First-principles data

CdZnSeS (R3m)
functional: HSE06+D3
theoretical minimum direct band gap: 2.29 eV
bandgap calculated with spin–orbit coupling (SOC): 2.20 eV
ρ: 5.15 g cm⁻³
energy relative to competing phases: 34 meV/atom
expt.: Cd0.5Zn0.5S0.5Se0.5 (wurtzite, P63mc): band gap = 2.43 eV (film, 300 K, optical transmission), band gap = 2.45 eV (film, 300 K, optical transmission)

PdAs$_2$O$_6$ (P-31m)
functional: HSE06
theoretical minimum direct band gap: 3.53 eV

Ba3Er2O5Te (P4/mmm)
functional: HSE06
remark: 4f levels left out
theoretical minimum direct band gap: 3.07 eV
bandgap calculated with spin–orbit coupling (SOC): 2.81 eV

CaNiSi$_2$O$_6$ clinopyroxene
functional: HSE06
theoretical minimum direct band gap: 6.01 eV
ρ: 3.79 g cm⁻³
energy relative to competing phases: 2 meV/atom